First-principles data

formula, space group, method, result, measured
tetragonal ordered Cd0.5Zn0.5S, P-4m2, r²SCAN, total magnetic moment per atom 0.0 μB/atom, -
tetragonal Be2SiO4, P-42m, r²SCAN, volume 8 Å3/atom, Be2SiO4 (R-3): volume = 8.85 Å³/atom (diffraction)